First-principles data

According to rSCAN, PtPdNi2Si2 in #156 has a density of states within about 0.2 eV of the Fermi level of 0.359 states/eV per atom.
At the PBE level, Ag4STe in #166 shows a density of states within about 0.2 eV of the Fermi level of 0.126 states/eV per atom.
According to RPBE, Ni4PtSi3 in #146 has a density of states within about 0.2 eV of the Fermi level of 0.497 states/eV per atom.
According to PBEsol, BFN (Ba2FeNbO6) in #123 (+3.6% uniaxial strain along [001], other dimensions held) (remark: not the ground state) has a density of states within about 0.2 eV of the Fermi level of 0.243 states/eV per atom, a spin polarisation near the Fermi level of -49.02 %, a largest spin moment on one atom of 3.201 μB, an energy relative to the unstrained cell of 8.119 meV/atom and a uniaxial stress, positive in tension of 5.120 GPa.
At the LDA level, WMoSi4 in #12 (+3% shear strain between [001] and [010]) shows a density of states within about 0.2 eV of the Fermi level of 0.085 states/eV per atom, an energy relative to the unstrained cell of 7.895 meV/atom and a shear stress of 6.360 GPa.
At the r²SCAN level, Co2Ni2SiGe in #187 shows a density of states within about 0.2 eV of the Fermi level of 0.463 states/eV per atom, a spin polarisation near the Fermi level of -24.73 % and a largest spin moment on one atom of 1.294 μB.
According to PBEsol, L10 iron palladium has a density of states within about 0.2 eV of the Fermi level of 0.639 states/eV per atom, a mean Fermi velocity of 4.814 10⁵ m/s, a spin polarisation near the Fermi level of -56.49 % and a largest spin moment on one atom of 2.886 μB. When FePd (P4/mmm) is measured, the ordered moment is 3.01 μB (for Fe, extrapolated from room temperature to 0 K, by neutron diffraction).
According to rev-vdW-DF2, NbMoN2 in #164 (+2.4% biaxial strain in the (10-10) plane) has a density of states within about 0.2 eV of the Fermi level of 0.442 states/eV per atom and a mean Fermi velocity of 5.373 10⁵ m/s.